Computed values

We ran PBEsol on neutral V_Y in rhombohedral Y-Ir-Zn compound Y2Ir3Zn (space group R-3m, No. 166) (supercell size: 24 atoms, reference: pure elements) and found that its E_f is 3.12 eV.
We ran PBEsol on cubic copper aluminum germanide Cu12Al3Ge (space group Im-3m, No. 229) and found that its mean atomic volume is 12.0 Å^3/atom.
We ran PBEsol on hexagonal Ti4AlC2S (space group P-6m2, No. 187) (remark: without LO-TO splitting) and found that its top zone-centre optical mode is 648 cm^-1.
We ran r²SCAN on the (110) surface of Hf4VN4 (space group I4/m) (14.6 Å film) and found that its average distance from each atom to its closest neighbor is 2.129 Å, its extent of the slab's atomic coordinates along the surface normal is 13.63 Å and its minimum distance between any two atoms is 2.060 Å.
We ran HSEsol on the (0001) face of rhombohedral Ta-Nb-Co compound Ta2NbCo9 (space group R-3m, No. 166) (thickness t = 18.5 Å) and found that its theoretical electronic band gap is 0.00 eV.
We ran r²SCAN on the (11-20) surface of CsRhSe2 (space group R3m) (7.8 Å film) and found that its theoretical Eg (direct) is 0.711 eV.
Experimentally, Ta2Te3 (C2/m) has a volume of 25.83 Å³/atom (diffraction). We ran r²SCAN+D3(BJ) on monoclinic tantalum telluride Ta2Te3 (space group C2/m, No. 12) and found that its mean atomic volume is 26.3 Å^3/atom.
When Fe_Co (site 1 of 3) in monoclinic Ti-Ru-Ir-Co compound TiRu2IrCo4 (space group C2/m, No. 12) (substitution level 1/16) is calculated with PBEsol, the ΔE_sub is 0.06 eV.